Simulation summary

We ran hybrid DFT (HSE06) on ordered Mg0.4Cd0.6Se0.4Te0.6 (Imm2, orthorhombic) (at 4 gigapascals) and found that its theoretical direct band gap is 2.147 eV.

We ran DFT (r2SCAN) on Zn2Ga2Sn2BiSb5 (C2, monoclinic) (remark: without LO-TO splitting) and found that its ω_max(Γ) is 208 cm⁻¹.

We ran DFT (PBEsol) on NbRuMo (P3m1, trigonal) and found that its Debye temperature ΘD from the average sound velocity is 411.2 K.

When L12 TaIr3 (Pm-3m, cubic) is calculated with DFT (r2SCAN), the electrical resistivity at 300 K is 7.8 μΩ cm.

When ordered HfTa0.5Nb0.5C2 (I4/mmm, tetragonal) is calculated with TPSS (remark: doubtful: it includes the strain energy of another functional's geometry), the formation energy from the elements is -0.93 eV atom⁻¹.

When GaAl5SbAs5 (P3m1, trigonal) ((0001)-plane biaxial strain: -4.5%) is calculated with DFT (r2SCAN), the theoretical direct band gap is 0.650 eV.

We ran r²SCAN+rVV10 on ordered Sn0.4Ge0.6Se0.2Te0.8 (R3m, rhombohedral) ((11-20)-plane biaxial strain: -0.8%) and found that its V/N is 27.8 A^3/atom.

When LiBGeO4 (I-4, tetragonal) (in the unit cell of LiBSiO4) is calculated with DFT (PBEsol), the theoretical direct band gap is 5.161 eV.

We ran MEAM (force field) on rock-salt AlN ((110)-plane biaxial strain: -3%) and found that its V/N is 8.1 A^3/atom. In experiments on unstrained AlN (P63mc), the volume is 10.43 Å³/atom (diffraction).

We ran r²SCAN-L on L10 VPt (under uniaxial strain of -2% in the [001] direction) and found that its density of states within about 0.2 eV of the Fermi energy is 0.773 states/eV per atom, its mean carrier speed at the Fermi energy is 4.052 10⁵ m/s, its strain energy is 6.604 meV atom⁻¹ and its uniaxial normal stress (compression negative) is -6.776 GPa.

When HgZn3S2Te2 (R3m) is calculated with Stillinger-Weber (force field), the C44 is 21.31 GPa, the Poisson's ratio from the Hill-averaged bulk and shear moduli is 0.359, the longitudinal wave speed cL in a polycrystal is 4.553 km s⁻¹, the polycrystalline transverse sound velocity is 2.136 km s⁻¹ and the Debye temperature ΘD from the average sound velocity is 245.0 K.

When ordered Cs3Au2Br0.5Cl0.5 (I4/mmm, tetragonal) is calculated with BEEF-vdW, the formation energy from the elements is -1.01 eV atom⁻¹.